formula & space group & system & method & remark & result & experiment \\
\hline
Ca$_2$YCP & P4/mmm, no. 123 & - & PET-OMAD-S (machine-learned potential) & - & lowest ω$_{opt}$(Γ) (< 0 if imaginary) -59.20 cm^-1 & - \\
Co$_3$PdSi$_4$ & R3, no. 146 & - & GFN1-xTB (tight binding) & - & volume per atom 12 Å³/atom & - \\
Sn8C7Ge & P3m1 & - & rev-vdW-DF2 & - & a-axis lattice constant 3.633 Å; cell parameter along the c axis 24.57 Å; calculated density 6.539 g/cc; ⟨d$_{NN}$⟩ 2.227 Å; d$_{min}$(C–first shell) 2.197 Å; longest C–neighbour distance in the first coordination sphere 2.220 Å & - \\
Hf$_4$ZrC$_2$N$_3$ & Imm2, no. 44 & +1.5% biaxial strain in the (001) plane & PBE & - & volume per atom 12 Å³/atom & - \\
Co$_3$Cu$_3$Sn$_2$ & R$\bar{3}$m, no. 166 & - & SevenNet-l3i5 (machine-learned potential) & - & lowest ω$_{opt}$(Γ) (< 0 if imaginary) 25.96 cm^-1 & - \\
Li$_2$HfMoO$_6$ & R3, no. 146 & - & HSE06@PBE & - & calculated lowest direct band-gap energy E$_{dir}$ 4.388 eV & - \\
PbGe & F$\bar{4}$3m, no. 216 & on the lattice of SnGe & PBE & - & ⟨d$_{NN}$⟩ 2.691 Å; average distance from the Pb site to its 4 nearest neighbors 2.691 Å & - \\
NiAs-type palladium monoantimonide & - & - & PBEsol & - & a-axis lattice constant 4.084 Å; cell parameter along the c axis 5.576 Å; calculated density 9.409 g/cc; ⟨d$_{NN}$⟩ 2.739 Å & a = 4.076 Å, density = 9.37 g/cm³ (sudburyite) \\
Ba$_2$H$_3$NS$_6$ & P$\bar{6}$2m, no. 189 & - & r²SCAN & - & lowest ω$_{opt}$(Γ) (< 0 if imaginary) -47.67 cm^-1 & - \\
LaTiSO6 & P312 & - & PBEsol & - & DOS near E$_F$ (about ±0.2 eV) 0.440 states/eV per atom & - \\
BaPbTi$_2$O$_6$ & Cm, no. 8 & on the lattice of BaPbZr2O6 & r²SCAN & - & ⟨d$_{NN}$⟩ 1.992 Å; average distance from the Ti site to its 6 nearest neighbors 2.120 Å & - \\
gallium orthotantalate (GaTaO$_4$) & I4$_1$/amd, no. 141 & - & r²SCAN & - & G$_{VRH}$ 85.28 GPa; polycrystalline Young's modulus (Hill) 230.4 GPa; C$_{11}$ 461.5 GPa; C$_{12}$ 124.7 GPa; C$_{13}$ 164.4 GPa & - \\
Si$_5$C & P3m1, no. 156 & on the lattice of Ge5C & PBE & - & DOS near E$_F$ (about ±0.2 eV) 0.059 states/eV per atom & - \\
Bi$_3$Sb$_5$ & R3m, no. 160 & - & PET-OMat-S+D3(BJ) (machine-learned potential) & - & C$_{44}$ 24.31 GPa; ν$_H$ 0.284; isotropic aggregate V$_P$ 2.839 km s⁻¹; isotropic aggregate V$_S$ 1.561 km s⁻¹; Debye temperature from elastic constants 162.9 K & - \\
rock-salt hafnium mononitride & Fm$\bar{3}$m, no. 225 & - & WC & - & volume per atom 11 Å³/atom & volume = 11.53 Å³/atom (diffraction) \\
CdSc2S4 & P1 & - & HSE06 & doubtful: it includes the strain energy of another functional's geometry & ΔE vs. I$\bar{4}$ order 16.67 meV/atom & - \\
Tl$_3$Mg & P6$_3$/mmc, no. 194 & -1.5% uniaxial strain along [11-20] & PBE & - & E$_{strained}$ − E$_{unstrained}$ 1.083 meV/atom; uniaxial stress (tension positive) -0.195 GPa & - \\
Sn$_3$Si$_5$ & Pm, no. 6 & - & LAK & - & hole conductivity effective mass (directional harmonic mean) 0.169 m_e & - \\
Si$_4$C$_3$Ge & Pm, no. 6 & +2% biaxial strain in the (001) plane & PET-MAD-S 1.6 (machine-learned potential) & - & volume per atom 13 Å³/atom & - \\
PdP2 & C2/c & +0.5% biaxial strain in the (001) plane & PBEsol & - & a-axis lattice constant 6.812 Å; unit-cell parameter b 5.875 Å; cell parameter along the c axis 5.844 Å; calculated density 5.656 g/cc; ⟨d$_{NN}$⟩ 2.253 Å; d$_{min}$(Pd–first shell) 2.331 Å & unstrained PdP2 (monoclinic, C2/c): density = 5.631 g/cm³ (single crystal, X-ray density, single-crystal X-ray diffraction) \\
buetschliite (K$_2$CaC$_2$O$_6$) & - & - & LDA+U & - & hole conductivity effective mass (directional harmonic mean) 2.034 m_e & - \\
CuAu-ordered InGaSb$_2$ & - & - & r²SCAN & - & C$_{44}$ 34.30 GPa; ν$_H$ 0.260; theoretical Vickers hardness (H$_v$, empirical model) 4.058 GPa; isotropic aggregate V$_P$ 3.863 km s⁻¹; isotropic aggregate V$_S$ 2.199 km s⁻¹; Debye temperature from elastic constants 229.3 K & - \\
Si$_3$Sb$_4$ & P6$_3$/m, no. 176 & - & PBEsol & doubtful & DOS near E$_F$ (about ±0.4 eV) 0.283 states/eV per atom & - \\
BaSnBr$_4$ & P4/nmm, no. 129 & on the lattice of PbSnBr4 & rVV10 & - & calculated electronic band gap 2.3 eV & - \\